Calculations on Ba$_{2}$GaAs$_{2}$I [P$\bar{4}$m2] with r²SCAN yield a volume of 34.0 Å^3/atom. Calculations on Ti3Tc [Fm-3m] with r²SCAN yield a volume of 16.0 Å^3/atom. Calculations on Cd$_{2}$PtTe$_{2}$Br$_{4}$ [P$\bar{3}$m1] with vdW-DF3-opt2 yield a volume of 28.3 Å^3/atom. Calculations on SrNiCd$_{2}$ [Cmcm] with r²SCAN yield a volume of 22.9 Å^3/atom. With r²SCAN, we obtain for V$_{6}$OsGe [Pm$\bar{3}$] a volume of 13.4 Å^3/atom. With rev-vdW-DF2, we obtain for NH$_{3}$F [R$\bar{3}$m] a volume of 8.2 Å^3/atom. Experiment gives NaSbS2 (P-1) a volume of 23.95 Å³/atom (diffraction). With optB86b-vdW, we obtain for NaSbS$_{2}$ [Pm] a volume of 23.8 Å^3/atom. When SnNbS2 (P63/mmc) is measured, the volume is 20.78 Å³/atom (diffraction). With GGA-PBEsol, we obtain for SnNbS$_{2}$ [P$\bar{6}$m2] a volume of 20.4 Å^3/atom. Calculations on Mg$_{2}$CdIn [P4/mmm] with r²SCAN yield a volume of 21.9 Å^3/atom. With r²SCAN, we obtain for Zr$_{2}$CN [R$\bar{3}$m] a volume of 12.6 Å^3/atom. Calculations on Ti3Se4 [C2/m] with r²SCAN yield a volume of 20.2 Å^3/atom. Experiment gives AgO (C2/c) a volume of 13.33 Å³/atom (diffraction). With r²SCAN, we obtain for AgO [P4/mbm] a volume of 13.7 Å^3/atom.